Computed values

HSE06 run on beta-WO3 [Pbcn, no. 60], uniaxially strained by +3.6% along [001] finished: calculated smallest valence-to-conduction band gap at the same k-point = 2.786 eV [experiment: unstrained WO3 (P21/c): smallest direct gap 3.5 eV (direct optical gap, photoelectrochemical)]
evGW0@r2SCAN run on Ag2CdGeS2Se2 [Fmm2, no. 42] finished: calculated smallest valence-to-conduction band gap at the same k-point = 1.094 eV
HSE06 run on KTlZn2As2 [P-3m1, no. 164], using the KTlZn2P2 cell parameters finished: calculated smallest valence-to-conduction band gap at the same k-point = 1.613 eV
PBEsol run on Ca4Ti3O10 [I4/mmm, no. 139], under 10 GPa finished: calculated smallest valence-to-conduction band gap at the same k-point = 2.248 eV
HSE06 run on Ga2TaSbO8 [Cmmm, no. 65], under 9 GPa finished: calculated smallest valence-to-conduction band gap at the same k-point = 3.749 eV
mTASK run on InAl5NAs5 [Pmm2, no. 25] finished: calculated smallest valence-to-conduction band gap at the same k-point = 1.747 eV
HSE06 run on LaInHgS3 [Cmcm, no. 63] finished: calculated smallest valence-to-conduction band gap at the same k-point = 1.570 eV
HSE06 run on Au2ScAsSe4 [I-4, no. 82] finished: calculated smallest valence-to-conduction band gap at the same k-point = 1.437 eV, harmonic average of the effective mass of holes over crystal directions = 0.705 m_0
HSEsol run on Lu3NbO7 [Pnma, no. 62] finished: calculated smallest valence-to-conduction band gap at the same k-point = 4.531 eV, harmonic average of the effective mass of holes over crystal directions = 1.668 m_0, G_VRH = 87.86 GPa, VRH Young's modulus = 221.7 GPa, Voigt-Reuss-Hill Poisson ratio ν_VRH = 0.262, polycrystalline longitudinal elastic wave velocity v_l = 5.535 km/s [experiment: Lu3NbO7 (alloy, Fm-3m): band gap 3.8 eV (absorption edge in optical transmission)]
evGW0@r2SCAN run on Ag2ZnGa2S5 [Cm, no. 8] finished: calculated smallest valence-to-conduction band gap at the same k-point = 1.892 eV
r2SCAN run on Pb6S2SeTe3 [C2/m], +1.5% biaxial strain in the (001) plane, other dimensions held finished: calculated smallest valence-to-conduction band gap at the same k-point = 0.970 eV
evGW0@PBEsol run on LaAu2AlO4 [C2/m, no. 12] finished: calculated smallest valence-to-conduction band gap at the same k-point = 2.545 eV
HSE06 run on Cs2Rh2NiS4 [Cmme] finished: calculated smallest valence-to-conduction band gap at the same k-point = 0.660 eV
rSCAN run on KNa2VSe4 [I-42m, no. 121] finished: calculated smallest valence-to-conduction band gap at the same k-point = 1.198 eV
TPSS run on Sr3Ca5Ni2S12 [R32, no. 155], biaxially strained by -2.4% in the (11-20) plane finished: calculated smallest valence-to-conduction band gap at the same k-point = 0.331 eV
HISS run on Hg3Zn2STe4 [R3m, no. 160] finished: calculated smallest valence-to-conduction band gap at the same k-point = 0.592 eV, harmonic average of the effective mass of holes over crystal directions = 0.157 m_0
PBEsol run on LaAlTiO5 [C2/c], -1.5% biaxial strain in the (001) plane finished: calculated smallest valence-to-conduction band gap at the same k-point = 3.524 eV
HSE06 run on Ag2ZnSnSe2Te2 [C2, no. 5] finished: calculated smallest valence-to-conduction band gap at the same k-point = 0.541 eV
GLLB-SC run on C3BrN [P21/m, no. 11], under 3 GPa finished: calculated smallest valence-to-conduction band gap at the same k-point = 4.979 eV
HSE06 run on Cu2HgGeS2Se2 [Fmm2, no. 42] finished: calculated smallest valence-to-conduction band gap at the same k-point = 0.877 eV
HSE03 run on Pb5CdSeTe5 [P3m1, no. 156], biaxially strained by -0.8% in the (0001) plane finished: calculated smallest valence-to-conduction band gap at the same k-point = 1.103 eV
r2SCAN run on GaScB6N8 [Pmm2, no. 25], under 1 GPa finished: calculated smallest valence-to-conduction band gap at the same k-point = 0.301 eV
DD-r2SCANH run on NaCdF3 [Pm-3m, no. 221] finished: calculated smallest valence-to-conduction band gap at the same k-point = 9.809 eV, median photon energy of the optical transitions = 17.87 eV
HSE06 run on Cs2UO2Cl4 [C2/m, no. 12] finished: calculated smallest valence-to-conduction band gap at the same k-point = 4.263 eV
RS-DDH+SOC run on Xe [Im-3m, no. 229] finished: calculated smallest valence-to-conduction band gap at the same k-point = 9.412 eV [experiment: Xe (Fm-3m): band gap 9.33 eV (limit of the j=3/2 exciton series)]
PBEsol+SOC run on CdI2, 2D sheet finished: calculated smallest valence-to-conduction band gap at the same k-point = 2.426 eV
PBEsol run on RbLiMoO4 [P31c], +1% biaxial strain in the (0001) plane, other dimensions held finished: calculated smallest valence-to-conduction band gap at the same k-point = 4.589 eV
HSE06 run on Mg2Cd6S5Se3 [P3m1, no. 156] finished: calculated smallest valence-to-conduction band gap at the same k-point = 1.905 eV
DD-RSH-CAM run on Ga2Al2NP3 [Cm, no. 8], +2% biaxial (100) strain at constant perpendicular cell length finished: calculated smallest valence-to-conduction band gap at the same k-point = 1.196 eV
rev-vdW-DF2 run on ZrSnPtS6 [P3m1, no. 156], +1% biaxial (0001) strain at constant perpendicular cell length finished: calculated smallest valence-to-conduction band gap at the same k-point = 1.135 eV
HSEsol run on Al2PAs [P3m1, no. 156] finished: calculated smallest valence-to-conduction band gap at the same k-point = 2.610 eV
DSH run on C4H5N3O2 [P1, no. 1] finished: calculated smallest valence-to-conduction band gap at the same k-point = 5.127 eV